Simulation summary

When trigonal TaZr₂HfN₄ [P3m1, #156] ((0001)-plane biaxial strain: -1%) is calculated with DFT (PBE), the density of states within about 0.4 eV of the Fermi energy is 0.330 states/eV per atom, the strain energy per atom is 4.363 meV per atom and the mean in-plane normal stress in the tension-positive convention is -5.948 GPa.
We ran PBE+D3(BJ) on TaW2HfSe8 [P-6m2] and found that its density of states within about 0.4 eV of the Fermi energy is 0.307 states/eV per atom.
We ran TPSS on orthorhombic Al₈MoTi₃ [Amm2, #38] and found that its density of states within about 0.4 eV of the Fermi energy is 0.547 states/eV per atom.
When tetragonal Au₂NiO₄ [I4₁/a, #88] ((001)-plane biaxial strain: +1%) is calculated with DFT (PBE) (remark: doubtful), the density of states within about 0.4 eV of the Fermi energy is 0.436 states/eV per atom.
We ran r2SCAN meta-GGA on monoclinic TaTiNb₂O₈ [Cm, #8] (lattice fixed to that of Nb₂TiVO₈) and found that its density of states within about 0.4 eV of the Fermi energy is 0.155 states/eV per atom.
When hexagonal Mo₃ReS₈ [P6̄m2, #187] is calculated with GFN1-xTB (tight binding) (remark: doubtful: it relaxed to a cell whose proportions differ from the given one's by over 8%), the density of states within about 0.4 eV of the Fermi energy is 0.198 states/eV per atom, the arithmetic mean of the Voigt and Reuss shear moduli is 18.77 GPa, the modulus of elasticity (Hill average) is 50.40 GPa, the C11 is 134.4 GPa, the C12 is 60.89 GPa and the C13 is 11.76 GPa.
When orthorhombic WTa₅C₆ [Cmmm, #65] is calculated with LAK, the density of states within about 0.4 eV of the Fermi energy is 0.323 states/eV per atom.
When monoclinic Cd₃S₂Se [P2/m, #10] is calculated with DFT (PBEsol), the density of states within about 0.4 eV of the Fermi energy is 0.111 states/eV per atom.
As measured, unstrained Fe2PO5 (Pnma) has an ordered moment of 4.22 μB (for Fe, the larger of two iron sites, at 12.1 K). We ran DFT (PBEsol) on beta-Fe2PO5 [I41/amd] (+1% uniaxial strain along [110]) and found that its density of states within about 0.4 eV of the Fermi energy is 0.533 states/eV per atom, its largest single-site spin moment (m_max) is 3.540 Bohr magnetons, its strain energy per atom is 0.655 meV per atom and its uniaxial stress (tension positive) is 1.831 GPa.
When LiPdGa2 [Fm-3m] is calculated with DFT-LDA, the density of states within about 0.4 eV of the Fermi energy is 0.252 states/eV per atom.
When trigonal Pb₅Ge₇ [P3, #143] (lattice fixed to that of Sn₅Ge₇) is calculated with DFT (PBE), the density of states within about 0.4 eV of the Fermi energy is 0.250 states/eV per atom.
When monoclinic Cr₂Hg₄As₃I₃ [Pm, #6] (ferromagnetic order) is calculated with DFT (PBE), the density of states within about 0.4 eV of the Fermi energy is 0.234 states/eV per atom, the spin polarisation near the Fermi level is 70.71 % and the largest single-site spin moment (m_max) is 3.515 Bohr magnetons.